[DFT-r2SCAN] LiBC2N4 (Pc): volume per atom = 6.1 Å^3/atom
[r2SCAN+U] rhombohedral NiCoAc2O6 (No. 148): largest atomic magnetic moment = 1.53 μB, μ_0M_s = 0.29 T
[DFT-r2SCAN] YHfTaO6 (P-1): magnetic moment = 0.00 μB/atom
[vdW-DF3-opt2] rhombohedral Hg2TiI6 (No. 148): crystallographic density D_x = 6.30 g cm⁻³
[r2SCANh] triclinic RbAs3O4Cl2 (No. 1): calculated minimum direct energy gap = 5.09 eV, crystallographic density D_x = 3.17 g cm⁻³
[DFT-r2SCAN] orthorhombic Nd2TiO5 (remark: 4f levels left out): calculated energy gap = 3.88 eV
[DFT-HSE06] monoclinic Mg2ZnN2 (No. 9): ΔH_f = -0.47 eV/atom
[r2SCAN+rVV10] tetragonal Ra5SrO(O2)5 (No. 123): ΔH_f = -2.13 eV/atom
[the learned potential PET-MAD, at its own relaxed structure and not DFT's] Li6Cu2ZnO6 (C2/m): MLIP-relaxed volume = 9.85 Å^3/atom, MLFF-predicted E_form after MLFF relaxation = -1.593 eV/atom, ΔE_MLIP vs. competing phases (all phases MLIP-relaxed) = 57 meV atom⁻¹
[DFT-r2SCAN] Ba3Gd4O9 (R3): crystallographic density D_x = 6.94 g cm⁻³, energy above the lowest-energy combination of other phases = 33 meV atom⁻¹, cohesive energy of the solid = 6.34 eV/atom
[r2SCAN+rVV10 with independent particles and HSE06's gap, at long wavelengths] tetragonal CsPb2Br5, gap: HSE06, wavelength: 589, thickness: 500: zero-frequency IPA refractive index n(0) = 2.16, static birefringence Δn (IPA) = 0.082
[DFT-HSE06] rhombohedral Fe3MoO6 (No. 146): calculated energy gap = 1.07 eV
[rev-vdW-DF2] orthorhombic RbAuS (No. 63): magnetic moment = 0.00 μB/atom
[DFT-HSE06] tetragonal Ba2HfO4 (No. 139): calculated minimum direct energy gap = 5.05 eV
[DFT-r2SCAN] monoclinic AgAl5S8 (No. 12): magnetic moment = 0.00 μB/atom
[DFT-PBE] γ-TiCu (No. 129): volume per atom = 14.4 Å^3/atom; vs measured: volume 14.22 Å³/atom (diffraction)